| Crystal | Space group | Case | lab value | Theory | Remark | Result |
|---|---|---|---|---|---|---|
| Ba1 In2 O4 | I41/amd, tetragonal | on the lattice of BaAu2O4 | - | DFT-r2SCAN | - | nearest-neighbor distance averaged over all atoms 2.219 Å; average distance from the In site to its 4 nearest neighbors 2.184 Å |
| CaAgIn | I4/mmm | - | - | DFT-r2SCAN | - | mass density 5.551 g/cm³; nearest-neighbor distance averaged over all atoms 2.979 Å; cell length a 4.687 Å; cell parameter along the c axis 14.31 Å; average distance from the Ag site to its 8 nearest neighbors 3.047 Å |
| Mo1 Zr4 | I4/m, tetragonal | - | - | PET-OMAD-S (machine-learned potential) | - | G_VRH 27.56 GPa; Young's modulus (Voigt–Reuss–Hill average) 75.08 GPa; c11 117.0 GPa; c12 73.05 GPa; c13 73.61 GPa; c33 145.7 GPa |
| infinite-layer SrCuO2 | P4/mmm | - | - | DFT-HSE06 | - | lowest optical phonon frequency at Γ (imaginary shown as negative) 150.3 1/cm |
| Cs3 La3 S4 Te2 | P1, triclinic | - | - | MACE-MPA-0 (machine-learned potential) | - | transverse sound velocity vt of the polycrystalline aggregate 1.622 km/s; Debye temperature (elastic) 161.6 K |
| Be2 N2 Sr1 | I4/mcm, tetragonal | - | volume = 11.93 Å³/atom (diffraction) | PET-OMAD-S (machine-learned potential) | - | cell volume per atom 12 Å³/atom |
| GaB2N2As | P3m1 | on the lattice of GaB2N2P | - | rVV10 | - | lowest optical phonon frequency at Γ (imaginary shown as negative) -65.56 1/cm |
| NaRuF6 | R-3 | - | - | DFT-HSE06 | doubtful: it relaxed to a cell whose proportions differ from the given one's by over 8% | lowest optical phonon frequency at Γ (imaginary shown as negative) 27.07 1/cm |